Calculated properties

[SCAN] LuBa2Cu3O6 (P4/mmm), [001] axis strained by +2.4%, remaining dimensions unchanged: calculated bandgap energy = 0.00 eV
[Stillinger-Weber (force field)] Hg4SSeTe2 (P-42m): atomic volume = 30.0 Å^3/atom
[PET-OMAD-S (machine-learned potential)] Pb5Sn5S6Te4 (Cm), biaxial ε∥ = -2.4%, (100) plane: ΔE vs. the undeformed cell = 12.84 meV atom⁻¹, mean in-plane normal stress in the tension-positive convention = -3.330 GPa
[DFT (PBE)] MoGeSi (P2_1/m): unit cell dimension a = 6.239 Å, b = 3.410 Å, cell length c = 8.545 Å, volumetric mass density = 7.186 g/cm^3, ⟨dNN⟩ = 2.552 Å, lattice parameter β (conventional cell) = 90.20 °
[PBE+D3] Ag2FBr (P4/nmm): lowest q = 0 optical phonon frequency ν_opt (minus sign if imaginary) = 16.95 cm-1
[DFT (PBEsol)] GeSi5 (P2/m), under 3 GPa pressure: distance from germanium to the furthest atom in its first coordination sphere = 2.416 Å, ΔV/V0 = -3.073 %
[PET-OMat-S (machine-learned potential)] HfTi2NiSi4 (Pm), -1% [001] uniaxial strain: atomic volume = 14.8 Å^3/atom
[DFT (PBEsol)] sinoite (Si2N2O), under biaxial strain of +3% in the (001) plane, other dimensions fixed: mean in-plane normal stress in the tension-positive convention = 11.29 GPa
[DFT (PBEsol)] TaWCSi (C2/m): enthalpy of formation = -0.22 eV per atom
[PBE+D3(BJ)] InTe (R3m): calculated Eg (direct) = 0.196 eV [experiment: InTe (I4/mcm): band gap = 0.22 eV (polycrystal, optical absorption)]
[DFT (PBE)] YAlN2 (C2/m): average electron effective mass = 0.32 m₀
[DFT (r2SCAN)] MgCd2ZnS4 (P3m1): atomic volume = 23.3 Å^3/atom
[GFN1-xTB (tight binding)] ZrSi2N4 (R3m), biaxial ε∥ = +1.2%, (0001) plane (remark: doubtful: it relaxed to a cell whose proportions differ from the given one's by over 8%): ΔE vs. the undeformed cell = 2.659 meV atom⁻¹, mean in-plane normal stress in the tension-positive convention = 3.443 GPa
[DFT (r2SCAN)] AuAgGa4 (Pmn21), +1.6% biaxial strain in the (010) plane: calculated bandgap energy = 0.00 eV
[HSE06@PBE] SnGeO2 (P4/nmm), biaxial ε∥ = +3%, (001) plane: calculated Eg (direct) = 2.552 eV
[DFT (r2SCAN)] Mn3Ag2Cu5 (P4/mmm): magnetic moment = 1.16 μ_B/atom
[DFT-LDA] Al2PAs (R3m), +1.5% uniaxial strain along [0001]: direction-averaged hole mass mh (harmonic mean) = 0.279 m₀, ΔE vs. the undeformed cell = 2.118 meV atom⁻¹, uniaxial normal stress (compression negative) = 2.144 GPa
[PW91] VN (P6_3mc): atomic volume = 10.8 Å^3/atom [experiment: VN (Fm-3m): volume = 8.82 Å³/atom (293 K, diffraction)]
[PBEsol0] Cd2Ti2P3Cl3 (C2/m): calculated Eg (direct) = 1.830 eV
[DFT (PBEsol)] ScInGa2O6 (P3m1), under biaxial strain of +1% in the (0001) plane, other dimensions fixed: average electron effective mass = 0.23 m₀
[DFT (PBE)] Fe3PtNi2 (C2/m), +3% biaxial strain in the (001) plane: magnetic moment = 1.64 μ_B/atom
[hybrid DFT (HSE06)] matlockite-type SrFI: calculated Eg (direct) = 5.410 eV
[PET-OMAD-S (machine-learned potential)] YSc3P4 (R-3m) (remark: without LO-TO splitting): top zone-centre optical mode = 353 cm-1
[MACE-MPA-0 (machine-learned potential)] FeSb3 skutterudite, +1.5% [110]/[001] shear strain: ΔE vs. the undeformed cell = 0.651 meV atom⁻¹, shear component of the stress tensor = 0.584 GPa
[DFT (PBE)] InGaAlN3 (P3m1) (remark: doubtful): direction-averaged hole mass mh (harmonic mean) = 0.358 m₀
[LAK] MgScS2I (I-4m2): calculated Eg (direct) = 2.601 eV
[DFT-LDA] AgCo5Sn2 (Pm): atomic volume = 12.8 Å^3/atom
[DFT (PBE)] MoCu (P4/nmm): atomic volume = 14.2 Å^3/atom
[hybrid DFT (HSE06)] SiGeC2 (P-6m2), biaxial ε∥ = -2.25%, (10-10) plane: calculated bandgap energy = 1.98 eV
[DFT (PBEsol)] Ge3N4 (P31c), -0.75% uniaxial strain along [1-100]: calculated bandgap energy = 2.29 eV
[CHGNet 0.3.0 (machine-learned potential)] γ-TiAl, under 3 GPa pressure: atomic volume = 15.9 Å^3/atom
[DFT (r2SCAN)] YIn2AlO6 (R3), [0001] axis strained by +1.6%, remaining dimensions unchanged: average electron effective mass = 0.32 m₀